Simulation summary

| Crystal | Symmetry | Case | Method | Remark | V/N [Å³ per atom] | lab value |
|---|---|---|---|---|---|---|
| body-centered cubic Mo | - | relaxed from bcc | revTPSS | - | 16 | volume = 15.57 Å³/atom (diffraction) |
| MgSiN2 | P3m1 | +0.5% biaxial strain in the (0001) plane | PBE | - | 11 | - |
| RbFe₃F₁₀ | I4̄2m | - | PBE+U | - | 11 | - |
| In₃GaP₃As | Pm | - | PBE | - | 26 | - |
| PbCdS₂ | P3m1 | - | r2SCAN | - | 30 | - |
| Fe₂PtNi₉ | P4/mmm | - | SCAN | - | 11 | - |
| NbTaN₂ | P3̄m1 | - | MACE-MPA-0 (machine-learned potential) | - | 11 | - |
| perovskite-type RbNbO3 | Amm2 | - | MACE-MPA-0 (machine-learned potential) | - | 15 | volume = 13.63 Å³/atom (300 K, diffraction) |
| 2H-BaMnO₃ | P6₃/mmc | - | PBEsol | not the ground state | 14 | volume = 13.54 Å³/atom (diffraction) |
| Al₂PAs | R3m | P = 0.5 GPa | GFN1-xTB (tight binding) | - | 21 | - |
| AlSc₂Ga₃N₆ | P3m1 | +2% uniaxial strain parallel to [0001] | PBEsol | - | 10 | - |
| SrCaAsCl | Pmmm | - | rev-vdW-DF2 | - | 29 | - |
| GeSi₂O₆ | C222 | P = 12 GPa | LDA | - | 13 | - |
| Li₄Cu₂GeSb | P4̄m2 | - | PBE | - | 15 | - |
| LaY₃O₆ | R3 | ε_biax = -0.5% in the (0001) plane | CHGNet 0.3.0 (machine-learned potential) | - | 16 | - |
| Cu₃Cl₂Br | I4/mmm | - | PBEsol | - | 16 | - |
| hcp Cu | - | P = 6 GPa | EAM (force field) | - | 12 | Cu (Fm-3m) at ambient pressure: volume = 11.81 Å³/atom (diffraction) |
| GeSi5C5Sn | P3m1 | -1% biaxial strain in the (0001) plane | PET-OMat-S (machine-learned potential) | - | 13 | - |
| Ti₄InAlO₂ | P6̄m2 | ε_biax = -1.6% in the (101̄0) plane | PBE | - | 14 | - |
| MoNb₂CN₂ | P3m1 | - | LDA | - | 10 | - |
| Pb₂Si | Imm2 | -1.5% uniaxial strain parallel to [100] | MACE-MPA-0 (machine-learned potential) | - | 34 | - |
| Nd₂BiO₂ | I4/mmm | ε_biax = +2% in the (001) plane | PBEsol | - | 21 | - |
| AgCuIn2 | Pmm2 | at 4 GPa | r2SCAN | - | 18 | - |
| Al₂NP | R3m | +0.5% uniaxial strain parallel to [112̄0] | PBE+D3 | - | 15 | - |